DFT results

With DFT-LDA, we obtain for FePt2Cd (P4/mmm) a calculated band gap of 0.00 eV.
Calculations on LiS (Fm-3m) with BEEF-vdW yield a formation energy of -0.61 eV per atom.
Calculations on IrCo2Pd2 (P4/n, No. 85) with BEEF-vdW yield a calculated band gap of 0.00 eV.
With r²SCAN, we obtain for Pb3TaSn2O9 (P-3m1, No. 164) a volume of 13.8 Å³ per atom.
With GGA-PBEsol, we obtain for Hf2GeSiO8 (P-4m2) (+1.5% biaxial strain in the (001) plane) a lattice constant a of 3.817 Å, a lattice constant c of 9.809 Å, a density of 6.804 g/cm³, a mean distance to the nearest neighbour of 1.886 Å, a shortest distance from Si to its first shell of neighbours of 1.730 Å and a longest distance from Si to its first shell of neighbours of 1.927 Å.
Calculations on CClN (Pmmn, No. 59) (at p = 4.5 GPa) with HSE06+D3 (remark: without LO-TO splitting) yield a highest zone-center phonon frequency of 2369 cm⁻¹. Experimentally, CClN (Pmmn) at ambient pressure has a highest zone-centre phonon of 2210 cm⁻¹ (polycrystal, 78 K, Raman).
Calculations on Mn2AlZn (P4/mmm, No. 123) with PBEsol+DMFT yield a largest lasting moment of a d shell in the paramagnet of 2.443 μB and a largest instantaneous moment of a d shell of 2.873 μB.
Calculations on SrNiCuSi (P63mc, No. 186) with GGA-PBEsol yield a formation energy of -0.42 eV per atom.
Calculations on C11H24Cl6In2Te2 (P-1) with r2SCAN+rVV10 yield a hole mass (harmonic mean over directions) of 3.961 m_e.
With HSE06+D3, we obtain for AlGa3Te3Se (Cm, No. 8) (+1% (001) biaxial strain, out-of-plane dimension fixed) a mean distance to the nearest neighbour of 2.546 Å, a shortest distance from Ga to its first shell of neighbours of 2.446 Å and a longest distance from Ga to its first shell of neighbours of 2.658 Å.
With HSE06+D3, we obtain for C9H3Cl2NO2S (C2/c) (at 4.5 GPa) (remark: doubtful) a hole mass (harmonic mean over directions) of 3.559 m_e.
Calculations on Co8Ag (I4/mmm, No. 139) with mBEEF (remark: doubtful: it includes the strain energy of another functional's geometry) yield a formation energy of 0.08 eV per atom.